Benchmark for CsCl-type TlCl

Transverse speed of sound. Measurements give 1.147 km/s (CsCl type, 300 K, Hill average from single-crystal constants, ultrasonic pulse) and 1.159 km/s (CsCl type, 298 K, Hill average from single-crystal constants, ultrasonic pulse). Calculations give 1.239 km/s with PET-MAD-S 1.6 (machine-learned potential), 1.091 km/s with PBE, 1.211 km/s with PET-OMAD-S (machine-learned potential), 1.35 km/s with LDA, 1.262 km/s with PBEsol and 1.35 km/s with r2SCAN+rVV10.

Electronic dielectric constant. In the lab it is 5.1 (CsCl type, infrared reflectivity oscillator fit), 5 (low temperature) and 4.76 (293 K). Calculations give 4.61 with HSE06, 5.23 with r2SCAN+rVV10 with independent particles and HSE06's gap, on the r2SCAN+rVV10 structure, 6.35 with LDA, 5.12 with HSEsol, 5.11 with r2SCAN, 5.018 with PBE, 5.24 with r2SCAN+rVV10 shifted to the HSE06 gap, 5.41 with r2SCAN shifted to the HSE06 gap + spin-orbit coupling, 5.84 with PBEsol, 4.56 with revPBE, 4.57 with PBE0, 5.48 with r2SCAN+rVV10 with independent particles and r2SCAN+rVV10's gap, on the r2SCAN+rVV10 structure, 5.17 with r2SCAN+rVV10 and 4.39 with RPBE.

TO phonon. Experiment gives 7.5 meV, or 60.5 cm⁻¹ (CsCl type, 4 K). Calculations give 61.9 cm⁻¹ with rVV10, 23 cm⁻¹ with BEEF-vdW, 22 cm⁻¹ with HSE06, 43.4 cm⁻¹ with vdW-DF2, 61.2 cm⁻¹ with r2SCAN+rVV10, 50.2 cm⁻¹ with PBEsol, 46.8 cm⁻¹ with LAK, 50.8 cm⁻¹ with MS2, 64 cm⁻¹ with LDA, 45.9 cm⁻¹ with r2SCAN, 27.3 cm⁻¹ with PBE0, 55.5 cm⁻¹ with rev-vdW-DF2, 45 cm⁻¹ with r2SCANh and 48.5 cm⁻¹ with SCAN.

Electron mass. Experiment gives 0.56 m_e (CsCl structure, polaron mass, R point). Calculations give 0.218 m_e with PBE, 0.213 m_e with PW91, 0.251 m_e with r2SCAN, 0.182 m_e with LDA, 0.231 m_e with MS2, 0.25 m_e with r2SCAN+rVV10 and 0.208 m_e with PBEsol.

Direct gap. In the lab it is 3.41 eV (smallest direct gap, CsCl structure, 4.2 K, X6+ to X6-). Calculations give 3.24 eV with B3LYP, on the r2SCAN+rVV10 structure, 2.58 eV with HSEsol, 3.02 eV with r2SCANh, 2.19 eV with PBE, 1.79 eV with PBEsol, 2.86 eV with LAK, 1.56 eV with LDA, 2.49 eV with revPBE, 3.58 eV with PBE0, 5.36 eV with CAM-B3LYP, on the r2SCAN+rVV10 structure, 3.21 eV with GW (G0W0@PBE), 3.89 eV with GLLB-SC, 2.51 eV with r2SCAN and 2.73 eV with HSE06.

Cohesive energy. Experiment gives 2.6 eV per atom, 121.7 kcal/mol, or 2.639 eV per atom and 508 kJ/mol, or 2.63 eV per atom (heats of formation). Calculations give 3.05 eV/atom with r2SCAN+rVV10, 3.02 eV/atom with AFQMC on cohesion (with the RPA's size correction), 2.85 eV/atom with RPA, on the r2SCAN+rVV10 structure, 2.87 eV/atom with r2SCAN and 3.01 eV/atom with AFQMC, on the r2SCAN+rVV10 structure.

Lattice constant a. In the lab it is 3.83 Å (CsCl type, 298 K), 3.834 Å (CsCl type, 298 K), 3.84 Å and 3.842 Å. Calculations give 3.794 Å with r2SCAN+rVV10, 3.767 Å with PBEsol, 3.694 Å with LDA, 3.839 Å with r2SCANh, 3.81 Å with revTPSS, 3.848 Å with r2SCAN-L, 3.897 Å with PBE, 3.838 Å with r2SCAN, 3.882 Å with HSE06, 3.83 Å with r2SCAN+D4, 3.822 Å with AM05, 3.785 Å with vdW-DF-cx, 3.784 Å with HSEsol and 3.875 Å with PBE0.

Bulk modulus. Experiment gives 24.04 GPa (CsCl type, single crystal, 300 K, adiabatic, ultrasonic pulse) and 23.5 GPa. Calculations give 22.1 GPa with PBE, 23 GPa with HSE06, 28.8 GPa with vdW-DF3-opt2, 14.6 GPa with RPBE, 30.1 GPa with PBEsol, 28.1 GPa with r2SCAN, 27 GPa with revTPSS, 28.7 GPa with SCAN, 16.6 GPa with BEEF-vdW, 29.2 GPa with vdW-DF-cx, 37.29 GPa with LDA, 16.2 GPa with revPBE, 29.13 GPa with PET-OMAD-S (machine-learned potential) and 23.7 GPa with PBE0.

Longitudinal speed of sound. Measurements give 2.276 km/s (CsCl type, 300 K, Hill average from single-crystal constants, ultrasonic pulse), 2.271 km/s (CsCl type, 298 K, Hill average from single-crystal constants, ultrasonic pulse) and 2.26 km/s (298 K). Calculations give 2.687 km/s with LDA, 2.384 km/s with PET-MAD-S 1.6 (machine-learned potential), 2.61 km/s with r2SCAN+rVV10, 2.219 km/s with PBE, 2.491 km/s with PBEsol and 2.423 km/s with PET-OMAD-S (machine-learned potential).

Formation energy. In the lab it is -205.2 kJ/mol, or -1.063 eV/atom (formation enthalpy, 298 K). Calculations give -1.034 eV/atom with HSE06, -1.188 eV/atom with r2SCAN-L, -1.086 eV/atom with r2SCAN, corrected for spin-orbit coupling, -1.19 eV/atom with r2SCAN0, -1 eV/atom with RPBE, -1 eV/atom with PBE, -1.176 eV/atom with r2SCAN, -1.125 eV/atom with r2SCAN+rVV10, corrected for spin-orbit coupling, -1.067 eV/atom with BLYP, -1.214 eV/atom with r2SCAN+rVV10, -1.16 eV/atom with RPA, on the r2SCAN+rVV10 structure, -0.963 eV/atom with PBEsol, -1.055 eV/atom with PBE0 and -1.049 eV/atom with LDA.